Computed values

SrLa2SnO6 (space group R3), +2% biaxial strain in the (0001) plane, other dimensions held; DD-PBE0; calculated band gap: 5.37 eV
InBi (space group P4/mmm); r²SCAN; volume: 29.9 Å³ per atom [experimental value: InBi (P4/nmm): volume 29.88 Å³/atom (diffraction)]
CoNiAgSb4 (space group C2/m), -0.5% biaxial strain in the (010) plane; LDA; density of states within about 0.4 eV of the Fermi level: 0.567 states/eV per atom
TaNbI6Br2 (space group C2); HSE06+D3; mean electron effective mass: 1.64 electron masses
cubic perovskite KNbO3, at 16 GPa; PBEsol; mean electron effective mass: 0.36 electron masses
Ba2RuN2 (space group I4/mmm); HSE06; calculated smallest direct gap: 0.318 eV
Ba2AsBr (space group R-3m); PBEsol (remark: doubtful); hole mass (harmonic mean over directions): 1.133 m_e
Mn2Cu9Sb (space group P4/mmm), at 3 GPa; PBEsol; lattice constant a: 3.739 Å; lattice constant c: 10.71 Å; density: 8.910 g/cm³; mean distance to the nearest neighbour: 2.545 Å; shortest distance from Mn to its first shell of neighbours: 2.521 Å; longest distance from Mn to its first shell of neighbours: 2.644 Å
ordered EuS0.5Te0.5 (space group P4/mmm); SevenNet-l3i5 (machine-learned potential); volume: 30.8 Å³ per atom
ordered Sr0.5Ca0.5LaAgTe3 (space group Pm); MACE-MPA-0 (machine-learned potential); volume: 33.2 Å³ per atom
AsNS2F6 (space group C2/m), at 4 GPa; rev-vdW-DF2; volume: 13.4 Å³ per atom
Sc3AuGa3Ge2 (space group P-62m); vdW-DF-cx; volume: 18.1 Å³ per atom